At the PBE level, Ruddlesden–Popper Sr₂FeO₃F shows a volume of 14.2 Å³ per atom. Experiment gives Sr2FeO3F (P4/nmm) a volume of 14.05 Å³/atom (293 K, diffraction).

According to r²SCAN, tetragonal RbSrBi (space group P4/nmm, #129) has a volume of 49.0 Å³ per atom.

According to r²SCAN+rVV10, trigonal BC₈N (space group P3m1, #156) has a volume of 8.7 Å³ per atom.

According to r²SCAN+U, orthorhombic manganese(II,III) oxide (space group Cmcm, #63) has a volume of 10.1 Å³ per atom. When Mn3O4 (I41/amd) is measured, the volume is 11.21 Å³/atom (diffraction).

According to r²SCAN, orthorhombic Sc₃P₂ (space group Pnma, #62) has a volume of 18.9 Å³ per atom.

At the PBEsol level, cubic V₃AuN (space group Pm-3m, #221) shows a volume of 12.1 Å³ per atom.

According to r²SCAN, monoclinic K₂FeF₆ (space group C2/m, #12) has a volume of 14.0 Å³ per atom.

At the r²SCAN level, tetragonal Ru₂FeGa (space group P4/mmm, #123) shows a volume of 13.2 Å³ per atom.

According to r²SCAN+U, V2O3F (space group Pc) has a volume of 9.6 Å³ per atom.

According to r²SCANh, tetragonal SrCu₂O₂ (space group I4₁/amd, #141) has a volume of 14.6 Å³ per atom.

According to r²SCAN, rhombohedral PdPtAg₂ (space group R-3m, #166) has a volume of 16.0 Å³ per atom.

According to HSE06, trigonal LuBiCl₆ (space group P312, #149) has a volume of 36.3 Å³ per atom.

According to r²SCAN, rhombohedral Li₄Pd₃O₈ (space group R-3m, #166) has a volume of 9.7 Å³ per atom.

At the r²SCAN+rVV10 level, K2AgF6 (space group I4/mmm) shows a volume of 15.1 Å³ per atom.

According to r²SCAN, orthorhombic MgFeRhS₄ (space group Imma, #74) has a volume of 18.2 Å³ per atom.

According to r²SCAN+rVV10, Cs2TlBiCl6 (space group P21/c) has a volume of 33.4 Å³ per atom.